Computed values

Q: What does r2SCAN give for TaVC2 (space group P-6m2)?
A: The average volume per atom is 12 Å3/atom.

Task: estimate the PBEsol result for A15 Mo3Si (space group Pm-3n).
Answer: average volume per atom 14 Å3/atom
Experiment gives it a volume of 14.58 Å³/atom (diffraction).

Task: estimate the PBEsol result for chalcopyrite CuAlSe2 (space group I-42d).
Answer: average volume per atom 21 Å3/atom
As measured, it has a volume of 21.54 Å³/atom (diffraction).

Q: What does PBE+D3(BJ) give for GaAlAs₂ (space group R3̄m, rhombohedral)?
A: The average volume per atom is 19 Å3/atom.

Task: estimate the PET-OMAD-S (machine-learned potential) result for rock-salt TiN (at 7.5 GPa).
Answer: average volume per atom 9 Å3/atom
Measurements on TiN (Fm-3m) at ambient pressure find a volume of 9.49 Å³/atom (diffraction).

Task: estimate the SevenNet-0 (machine-learned potential) result for CrB-type NbB (space group Cmcm) (-1% uniaxial strain along [010]).
Answer: average volume per atom 12 Å3/atom
Experiment gives unstrained NbB (Cmcm) a volume of 11.39 Å³/atom (diffraction).

Task: estimate the r2SCAN result for CaC2-I (space group I4/mmm) (+1.5% uniaxial strain along [110]).
Answer: average volume per atom 16 Å3/atom
Experimentally, unstrained CaC2 (P-1) has a volume of 16.32 Å³/atom (diffraction).

Q: What does PBEsol give for β-cristobalite SiO2 (space group I-42d) (at 8 GPa)?
A: The average volume per atom is 12 Å3/atom.
Experiment gives SiO2 (P3121) at ambient pressure a volume of 12.56 Å³/atom (diffraction).